SevenNet-l3i5 (machine-learned potential) predicts that CrPt3Si4Y2 [P-4m2] has a formation energy of -0.96 eV/atom. DFT (r2SCAN) predicts that AgSnY [P63mc] (ε_biax = +1.2% in the (0001) plane) has a lattice constant a of 4.762 Å, a lattice constant c of 7.390 Å, a density of 7.218 g/cm³, a mean distance to the nearest neighbour of 2.915 Å, a shortest distance from Y to its first shell of neighbours of 3.069 Å and a longest distance from Y to its first shell of neighbours of 3.695 Å. In the lab, unstrained AgSnY (P63mc) shows a = 4.683, c = 7.372 Å (polycrystal, X-ray diffraction). DFT (PBEsol) predicts that Ag3AsS4 [Pmn21] has a volume of 21.7 Å³/atom. Experiment gives Ag3AsS4 (Pmn21) a volume of 22.33 Å³/atom (diffraction). DFT (PBEsol) gives CaCl6GeIn2 [R3] a formation energy of -1.27 eV/atom.